First-principles data

Crystal & Space group & System & Functional & Remark & Result & measured \\
\hline
WRu$_3$ & P2/m & in the WMo$_3$ lattice & DFT (PBE) & - & mean density of states in a window of roughly ±0.2 eV centred on E$_F$ 0.969 states/eV per atom; mean Fermi velocity ⟨v$_F$⟩ 3.291 10⁵ m/s & - \\
ZrS$_3$ & P2$_1$/m & - & MACE-MPA-0+D3(BJ) (machine-learned potential) & without LO-TO splitting & highest phonon wavenumber at q = 0 (without LO–TO splitting) 491 cm⁻¹ & highest zone-centre phonon = 527 cm⁻¹ (monoclinic ZrS3 type, Raman spectroscopy) \\
NiAs$_2$O$_6$ & P-31m & - & RPBE & - & volume 10.6 A^3/atom & - \\
Rb$_2$SnBr$_3$I$_3$ & Fmm2 & in the Cs$_2$SnBr$_3$I$_3$ lattice & DFT-LDA & - & theoretical energy gap 0.00 eV & - \\
ZrSi$_7$C$_8$ & P3m1 & - & SevenNet-l3i5 (machine-learned potential) & - & elastic constant C$_{11}$ 351.6 GPa; elastic constant C$_{12}$ 125.1 GPa; elastic constant C$_{13}$ 88.65 GPa; elastic constant C$_{33}$ 391.6 GPa; elastic constant C$_{44}$ -1.32 GPa & - \\
Na$_2$LiNi$_3$O$_6$ & P-1 & under biaxial strain of -3% in the (010) plane & PET-OMat-S (machine-learned potential) & - & total energy per atom referenced to zero strain 11.77 meV/atom; average in-plane normal stress (+ tensile, − compressive) -6.790 GPa & - \\
SnZrWSe6 & P3m1 & at 6 GPa & WC & - & mean density of states in a window of roughly ±0.2 eV centred on E$_F$ 0.251 states/eV per atom & - \\
TiNbN2 & P321 & - & MACE-MPA-0 (machine-learned potential) & - & ΔH$_f$ -1.19 eV per atom & - \\